Simulation summary

crystal  symmetry  system  functional  energy above the Pourbaix hull at pH = 14 and E = 1.23 V [eV/atom]  atomic fraction lost to dissolution or gas evolution at pH 14 and 1.23 V (excluding O and H) [%]  V(O-containing solid products)/V(parent) at pH 14, E = 1.23 V
lanthanum cobaltite  P-1  pH: 14  a Pourbaix diagram (r2SCAN+U, with tabulated energies of ions and oxides)  0.10  0.0  1.8